DFT results

S5 Ta1 V1 (space group Pmm2, No. 25), +2.25% [100]/[010] shear strain / PBE+D3(BJ) / D(E) averaged from about 0.2 eV below to about 0.2 eV above EF: 0.269 states/eV per atom / E_strain: 0.731 meV per atom / shearing stress (τ): 0.435 GPa
Fe2 O6 Sr1 Zr1 (space group P4/mmm, No. 123) / rigid-ion Morse (force field) / lowest zone-center optical phonon frequency (negative if imaginary): -183.4 cm⁻¹
AuCoIn (space group P63/mmc) / GGA-PBE / computed band gap: 0.00 eV
ZnPb3O4 (space group P4mm) / MACE-MPA-0+D3(BJ) (machine-learned potential) / formation energy per atom: -1.23 eV per atom
Ba1 Mn1 O2 S1 (space group P4/mmm, No. 123) / CHGNet 0.3.0 (machine-learned potential) / elastic constant C44: 19.93 GPa / polycrystalline Poisson's ratio ν (Hill average): 0.311 / polycrystalline longitudinal sound velocity: 5.172 km/s / aggregate shear-wave velocity VS: 2.708 km/s / Debye temperature from elastic wave velocities: 356.5 K
Li2BiSbS4 (space group Pmma), at 1.5 GPa / GGA-PBE / distance from Bi to its farthest first-shell neighbor: 2.838 angstrom / volume strain εV: -2.376 %
zinc-blende InP (space group F-43m) / GGA-PBEsol (remark: without LO-TO splitting) / highest phonon wavenumber at q = 0 (without LO–TO splitting): 295 cm⁻¹; vs observed: highest zone-centre phonon 308.2 cm⁻¹ (zincblende, 4.2 K, quoted from earlier work)
LiAuCl2 (space group R-3m) / r²SCAN / directionally averaged hole effective mass (harmonic mean): 0.969 m_e